Task: estimate the HSE06 result for BiSnS2Cl (space group C2/m).
Answer: computed smallest direct gap 1.33 eV, bandgap calculated with spin–orbit coupling (SOC) 0.63 eV and computed E$_g$^dir (with SOC) 0.89 eV

Q: What does HSE06 give for monoclinic Rb$_2$AcScS$_4$ (space group P2/m, no. 10)?
A: The computed smallest direct gap is 3.02 eV, the bandgap calculated with spin–orbit coupling (SOC) is 2.97 eV and the computed E$_g$^dir (with SOC) is 2.97 eV.

Q: What does HSE06 give for monoclinic Ca$_2$ScRhO$_6$ (space group P2$_1$/c, no. 14)?
A: The computed smallest direct gap is 1.08 eV.

When KAgCdS2 (alloy, P-3m1) is measured, the band gap is 1.92 eV (diffuse reflectance).
Task: estimate the r2SCAN+rVV10 result for monoclinic KAgCdS$_2$ (space group P2/c, no. 13).
Answer: computed smallest direct gap 2.76 eV